Simulation summary

At the hybrid DFT (HSE06) level, the (110) surface of WPt5Zn4 (P4/mmm) (3.9 Å film) shows a density of electronic states g(E) within roughly 0.2 eV on either side of the Fermi level of 0.487 states/eV per atom.
At the r2SCAN+SOC level, a sulfur-on-phosphorus substitution (site 1 of 3) in trigonal Ta₅NbAs₃P₃ (P3m1) (1 in every 9 substituted) shows a substitutional energy of -0.09 eV.
According to hybrid DFT (HSE06), monoclinic NaMnO₄ (sodium manganate(VII)) (P2₁/c) has a lattice constant a of 6.049 Å, a unit-cell edge length b of 8.616 Å, a lattice parameter c of 8.802 Å and an interaxial angle β in the conventional cell of 126.9 °. When it is measured, a = 5.73 Å (single crystal, single-crystal X-ray diffraction, on the paper's own axes).
According to r2SCAN+D4, monoclinic Ga₄SiO₈(110) surface (C2/m) (slab thickness = 8.5 Å) has an E_surf of 1.52 J/m^2.
At the vdW-DF3-opt2 level, the (001) surface of Hf2TiNi2 (Immm) (12.6 Å film) shows a theoretical band gap of 0.00 eV.
At the hybrid DFT (HSE06) level, an indium-on-zinc substitution in hexagonal ordered Mg₂.₅Zn₀.₅Ga (P6₃/mmc) (1 in every 6 substituted) (remark: doubtful) shows a density of electronic states g(E) within roughly 0.4 eV on either side of the Fermi level of 0.235 states/eV per atom.
At the DFT-PBEsol level, a copper-on-silver substitution (6-fold site) in hexagonal LaAg₅ (P6/mmm) (1 in every 30 substituted) shows a density of electronic states g(E) within roughly 0.4 eV on either side of the Fermi level of 0.616 states/eV per atom.
According to HISS, triclinic SnSi₅ (P1) has a theoretical max. energy gap near EF of 0.897 eV and a theoretical gap between the highest occupied and lowest unoccupied levels of 0.897 eV.
At the DFT-PBEsol level, Mg3Au2In4 (C2/m) shows a formation energy of -0.27 eV atom⁻¹.
According to hybrid DFT (HSE06), a neutral antimony self-interstitial in rhombohedral LaYAsSb (R3m) (28 atoms/cell) has a density of electronic states g(E) within roughly 0.4 eV on either side of the Fermi level of 0.189 states/eV per atom.
According to BEEF-vdW, a film with its surfaces parallel to the (110) planes of ScAuAgGa (thickness: approx. 9 Å) has a density of electronic states g(E) within roughly 0.2 eV on either side of the Fermi level of 0.550 states/eV per atom.
At the hybrid DFT (HSE06) level, rhombohedral KUF₆(112̄0) surface (R3̄) (slab thickness = 11.5 Å) shows a maximum site-projected spin moment of 0.853 μB.
At the MACE-MPA-0 (machine-learned potential) level, orthorhombic TiTaNi₂Al₂Si₂ (Pmm2) shows a VRH shear modulus G of 56.19 GPa, a polycrystalline Young's modulus (Hill) of 149.9 GPa, a maximum zone-centre vibrational frequency of the computational cell of 367.4 cm^-1, a Voigt-Reuss-Hill Poisson ratio ν_VRH of 0.334, a polycrystalline longitudinal elastic wave velocity vl of 5.753 km s⁻¹ and a polycrystalline shear wave velocity of 2.870 km s⁻¹.
According to mBEEF, rhombohedral Hf₂Zr₃C₂N₃ (R3m) (remark: doubtful) has a density of electronic states g(E) within roughly 0.4 eV on either side of the Fermi level of 0.212 states/eV per atom.
According to DFT (r2SCAN), tetragonal Ga₂Se₂Te (I4₁md) has a lattice constant a of 7.344 Å and a lattice parameter c of 10.82 Å. Measurements on it find a = 7.261, c = 10.72 Å (diffraction).
According to SOGGA, hexagonal HNiOCl(112̄0) surface (P6₃mc) (slab thickness = 8.3 Å) has an electron affinity (EA) of 5.69 eV.